First-principles data

MACE-MPA-0+D3(BJ) (machine-learned potential) predicts that wurtzite CdTe [P63mc] has a mean atomic volume of 35 Å³/atom. Measurements on CdTe (F-43m) find a volume of 34.01 Å³/atom (diffraction).

PET-OMat-S (machine-learned potential) gives MnCoGe [P63/mmc, No. 194] ((0001)-plane biaxial strain: -2%) a mean atomic volume of 12 Å³/atom.

DFT-PBE gives Tb8Fe5B12 [Immm, No. 71] a mean atomic volume of 14 Å³/atom.

MACE-MPA-0 (machine-learned potential) gives Cd4Mg2S3Se3 [P-3m1, No. 164] a mean atomic volume of 21 Å³/atom.

revPBE predicts that PbSrTi2O6 [P4/mmm, No. 123] (at 5 GPa) has a mean atomic volume of 12 Å³/atom.

DFT-PBE gives Ta2O5 [I4/mmm] a mean atomic volume of 19 Å³/atom. In experiments on Ta2O5 (Pmmm), the volume is 12.73 Å³/atom (diffraction).

DFT-PBE gives KGeAsCl2 [P-6m2, No. 187] (at 1.5 GPa) a mean atomic volume of 29 Å³/atom.

DFT-r2SCAN gives ordered Ge0.5Si0.5O2 [P-6m2, No. 187] a mean atomic volume of 19 Å³/atom.

PBE+D3(BJ) predicts that W4S7Se [Pm] has a mean atomic volume of 18 Å³/atom.

r²SCAN+SOC predicts that InAl2As2Sb [P3m1, No. 156] has a mean atomic volume of 27 Å³/atom.

DFT-r2SCAN gives Ge9SnSi2 [Cm, No. 8] (uniaxial strain ∥ [010]: +3%) a mean atomic volume of 24 Å³/atom.

PBE+D3(BJ) gives Nb2W2Se7Te [Cm, No. 8] ((100)-plane biaxial strain: -1.5%) a mean atomic volume of 20 Å³/atom.

LAK gives Ni3Cu3Sn2 [Amm2, No. 38] ((100)-plane biaxial strain: +2.4%) a mean atomic volume of 14 Å³/atom.

revPBE+U predicts that Sr2RuFeO6 [P4/mmm] (+0.75% uniaxial strain along [110]) (remark: doubtful: the cell isn't fully relaxed) has a mean atomic volume of 13 Å³/atom.

SevenNet-0 (machine-learned potential) predicts that VCr2Ta3C6 [P3, No. 143] has a mean atomic volume of 11 Å³/atom.

RPBE predicts that HfSiO4 [I-4m2, No. 119] ((001)-plane biaxial strain: +0.75%) has a mean atomic volume of 12 Å³/atom. In the lab, unstrained HfSiO4 (I41/amd) shows a volume of 10.73 Å³/atom (diffraction).